Within DFT-LDA, Cu2AgInTiSe4 (space group P-42m) is found to have a volume of 23.7 Å3/atom.
Within GGA-PBEsol, Sc3Au2Ga4 (space group C2/m) is found to have a volume of 17.7 Å3/atom.
Co2AsPS2 (space group Pm) was studied in PET-OMat-S (machine-learned potential), where its volume equals 14.3 Å3/atom.
In experiments on Fe2O3 (R-3c), the volume is 10.06 Å³/atom (diffraction). ferric oxide (space group R-3c) was studied in CHGNet 0.3.0 (machine-learned potential), where its volume equals 10.7 Å3/atom.
Within r²SCAN, W3Mo2 (space group Fmmm) is found to have a volume of 15.9 Å3/atom.
TaTiCo4Al10 (space group C2/m) was studied in HSE, where its volume equals 13.8 Å3/atom.
Within r²SCAN+D3(BJ), Ti4TaNbP2 (space group Amm2) is found to have a volume of 15.2 Å3/atom.
CaPtP (space group P-6m2) was studied in GGA-PBEsol, where its volume equals 19.5 Å3/atom.
PtNi4CuAl4 (space group Amm2) was studied in PET-OMat-S (machine-learned potential), where its volume equals 12.4 Å3/atom.
Nb3VAu2 (space group Amm2) was studied in r²SCAN, where its volume equals 16.9 Å3/atom.
Within HSE, Cs2LiIrBr6 (space group P-3m1) is found to have a volume of 33.2 Å3/atom.
Zn3SnSi2O9 (space group C2) was studied in r²SCAN, where its volume equals 14.1 Å3/atom.
Within SevenNet-l3i5 (machine-learned potential), Cu2ZnAl2 (space group Pmmn) is found to have a volume of 14.8 Å3/atom.
Within r²SCAN, ScIn2CrO6 (space group R3) is found to have a volume of 11.6 Å3/atom.
Within HSE, Hf2TiSiGe (space group Cm) is found to have a volume of 17.8 Å3/atom.
Within r²SCAN, Pb3TeSeBr2 (space group P-1) is found to have a volume of 36.6 Å3/atom.
Within GGA-PBEsol, CsHgBrI2 (space group P21/m) is found to have a volume of 44.6 Å3/atom.
Cu2GaFeS4 (space group C2) was studied in MACE-MPA-0 (machine-learned potential), where its volume equals 18.8 Å3/atom.
Within EAM (force field), FeNi5 (space group Pmmm) is found to have a volume of 10.6 Å3/atom.
Within r²SCAN, La3Pt3P2 (space group Cmcm) is found to have a volume of 22.7 Å3/atom.
Within r²SCAN, Rb2NaNiF6 (space group Fm-3m) (remark: doubtful: the run may have ended in a false, metastable or unconverged electronic or spin state) is found to have a volume of 14.7 Å3/atom.
Within HSE, Co3AgPd2Sb6 (space group R-3) is found to have a volume of 18.7 Å3/atom.
Within optPBE-vdW, Pd7CuAu (space group Cm) is found to have a volume of 15.5 Å3/atom.
Within GGA-PBEsol, TiCo5 (space group Cm) is found to have a volume of 10.9 Å3/atom.